First-principles data

compound  space group  case  experiment  functional  calculated band gap [eV]
β-HgS  F-43m  (110) surface, 10.4 Å film  HgS (F-43m): optical gap 0.54 eV (film, absorption edge from transmission and reflection)  HSE06 hybrid DFT  1.34
stishovite (SiO2)  -  (100) facet, 10.6 Å thick layer  bulk SiO2 (P42/mnm): optical gap 8.75 eV (single crystal, 290 K, optical absorption threshold)  DFT (PBE)  4.55